First-principles data

TaNb3BC3 (space group Cm) | r²SCAN | DOS near E$_{F}$ (about ±0.4 eV) 0.325 states/eV per atom | highest zone-center phonon frequency of the computed cell 645.8 1/cm
monoclinic Ga$_{2}$SeTe$_{2}$ (space group Cc), (010) in-plane biaxial strain of -1% | GW (G₀W₀@r²SCAN) | calculated electronic band gap 2.14 eV; vs lab value: unstrained Ga2SeTe2 (defect zincblende, vacancies without long-range order, F-43m): band gap = 1.27 eV (optical transmission and reflectance)
trigonal ordered PbSi$_{0.5}$Ge$_{1.5}$ (space group P3m1) | HSE06 | DOS near E$_{F}$ (about ±0.2 eV) 0.072 states/eV per atom
orthorhombic Fe$_{6}$Ga$_{2}$InTi$_{3}$ (space group Immm) | GGA-PBEsol | net magnetization 0.22 μB/atom
orthorhombic ordered Cd$_{0.5}$Hg$_{0.5}$S$_{0.25}$Se$_{0.5}$Te$_{0.25}$ (space group Amm2) | TM (remark: doubtful: it includes the strain energy of another functional's geometry) | ΔH$_{f}$ -0.27 eV/atom
rhombohedral ordered Cd$_{0.5}$Zn$_{0.5}$Se$_{0.5}$Te$_{0.5}$ (space group R3m), (10$\bar{1}$0) in-plane biaxial strain of +0.8% | PBEsol+D3 | calculated E$_{g}$^dir 0.500 eV
trigonal Al$_{2}$Mg$_{2}$S$_{3}$Te$_{2}$ (space group P$\bar{3}$m1) | optB86b-vdW (remark: without LO-TO splitting) | highest Γ-point phonon frequency 550 1/cm
orthorhombic Ga$_{5}$P$_{3}$Se$_{3}$ (space group Pmm2) | HSE06 | a-axis lattice constant 3.867 Å | lattice parameter b 11.60 Å | c-axis lattice parameter 5.528 Å | ρ 4.542 g cm⁻³ | average nearest-neighbor distance 2.372 Å | average distance from Ga to its 4 nearest neighbors 2.394 Å
trigonal InPd$_{9}$Sb$_{2}$ (space group P$\bar{3}$m1) | MS-B86bl | DOS near E$_{F}$ (about ±0.4 eV) 0.386 states/eV per atom
CuAl2-type CuIn$_{2}$ | GGA-PBEsol | ΔH$_{f}$ -0.02 eV/atom
Al3P2As (space group I-4m2) | LDA (remark: doubtful) | m$_{e}$* 0.32 m0
trigonal AgAlCo$_{2}$ (space group P3m1) | r²SCAN+rVV10 (remark: doubtful: it includes the strain energy of another functional's geometry) | ΔH$_{f}$ 0.11 eV/atom
Mo3Rh (space group Fm-3m) | r²SCAN | ρ 10.62 g cm⁻³ | average nearest-neighbor distance 2.707 Å | a-axis lattice constant 6.251 Å | average distance from the Mo site to its 8 nearest neighbors 2.707 Å
tetragonal cadmium diarsenide (CdAs$_{2}$) (space group I4$_{1}$22), under uniaxial strain of -0.8% in the [110] direction | r²SCAN | V/N 25.3 Å³ per atom
trigonal CaMg$_{2}$Sb$_{2}$ (space group P$\bar{3}$m1), under uniaxial strain of +1.5% in the [11$\bar{2}$0] direction | r²SCAN | a-axis lattice constant 4.665 Å | c-axis lattice parameter 7.554 Å | ρ 3.838 g cm⁻³ | average nearest-neighbor distance 2.932 Å | minimum first-shell coordination distance d$_{min}$ of Ca 3.264 Å | longest Ca–X distance (X = first-shell neighbor) 3.295 Å; vs lab value: unstrained CaMg2Sb2 (Al2CaSi2 type, P-3m1): density = 3.95 g/cm³ (direct density measurement); unstrained CaMg2Sb2 (P-3m1): a = 4.649, c = 7.561 Å (polycrystal, powder X-ray diffraction)
rhombohedral As$_{2}$Ba$_{3}$H$_{3}$SbZn$_{3}$ (space group R3) | WC | m$_{e}$* 0.20 m0
rhombohedral CaCoHP (space group R$\bar{3}$m) | GGA-PBEsol | V/N 14.0 Å³ per atom
orthorhombic MgPt$_{5}$ (space group Cmmm), under uniaxial strain of +0.75% in the [100] direction | HISS | calculated electronic band gap 0.00 eV
CdPbBr6 (space group R-3) | GGA-PBEsol | VRH shear modulus G 9.42 GPa | polycrystalline Young's modulus (Hill) 24.37 GPa | C$_{11}$ 27.63 GPa | C$_{12}$ 10.47 GPa | C$_{13}$ 16.81 GPa
tetragonal NbPd (space group P4/mmm) | LDA | bulk modulus B 231 GPa
rhombohedral As$_{4}$B$_{4}$InN (space group R3m) | GGA-PBEsol | ΔH$_{f}$ -0.06 eV/atom
cubic Br$_{6}$Cs$_{2}$KMo (space group Fm$\bar{3}$m) | HSE06 | calculated electronic band gap 3.37 eV
rhombohedral AlO$_{3}$V (space group R$\bar{3}$) | CHGNet 0.3.0 (machine-learned potential) | lowest zone-center optical phonon frequency (negative if imaginary) 174.5 1/cm
tetragonal AgLuPd$_{2}$ (space group P4/mmm), fixed ScPd$_{2}$Ag cell | HSE06 | lowest zone-center optical phonon frequency (negative if imaginary) 116.2 1/cm
orthorhombic ordered Hf$_{0.5}$Ti$_{0.5}$GaSb (space group Imma) | HSE06 | ΔH$_{f}$ -0.35 eV/atom
monoclinic ORb$_{2}$Se$_{2}$Zn$_{2}$ (space group C2/m) | GGA-PBEsol | ε$_{s}$ 10.3
Ca2Au3 (space group P-3m1) | LDA | DOS near E$_{F}$ (about ±0.2 eV) 0.314 states/eV per atom
tetragonal NiRh$_{3}$Zr$_{8}$ (space group P422) | GGA-PBEsol | ΔH$_{f}$ -0.51 eV/atom
cubic OY$_{4}$ (space group Pm$\bar{3}$m) | GGA-PBEsol (remark: without LO-TO splitting) | highest Γ-point phonon frequency 273 1/cm
alpha-titanium, +2.4% (10$\bar{1}$0) biaxial strain, out-of-plane dimension fixed | HISS | calculated electronic band gap 0.00 eV; vs lab value: unstrained Ti (P63/mmc): band gap = 0 eV (a metal, no gap)
Tl2HfBr2I4 (space group C2/m) | r²SCAN | V/N 38.6 Å³ per atom
rhombohedral ordered AlP$_{0.4}$As$_{0.2}$Sb$_{0.4}$ (space group R3m) | GGA-PBEsol (remark: without LO-TO splitting) | highest Γ-point phonon frequency 433 1/cm